Computed values

- monoclinic ordered Ge₀.₂₅Si₀.₇₅O₂ in P2/m, -0.8% strain applied along the [100] axis: rigid-ion Morse (force field) V/N 8.6 Å³ per atom
- orthorhombic Cd₃SSeTe in Imm2: PET-OMAD-S (machine-learned potential) lowest zone-center optical phonon frequency (negative if imaginary) 32.93 cm⁻¹
- CuPt-type GaAs₀.₅Sb₀.₅: LDA E_form -0.20 eV/atom
- NaCl-type lanthanum monotelluride: PBE V/N 34.1 Å³ per atom; vs experiment: volume = 33.22 Å³/atom (diffraction)
- Na2BiAsSnS6 in P3: r2SCAN crystal density 4.044 g/cm3, average distance from each atom to its closest neighbor 2.520 Å, unit-cell parameter a 6.704 Å, lattice parameter c 6.761 Å, average of the 11 shortest interatomic distances from the Na site 3.328 Å
- trigonal ordered GaTe₀.₂₅Se₀.₂₅S₀.₅ in P3m1, biaxially strained by -3.6% in the (0001) plane: PBE+D3(BJ) (remark: doubtful) energy relative to the unstrained structure 24.53 meV/atom
- tetragonal PbGa in I-4m2: PBE unit-cell parameter a 5.722 Å, lattice parameter c 3.230 Å, crystal density 8.698 g/cm3, average distance from each atom to its closest neighbor 2.973 Å, shortest interatomic distance involving Pb 2.973 Å
- EuCo2Al9 in P6/mmm, at 5 GPa: PBE computed Eg 0.00 eV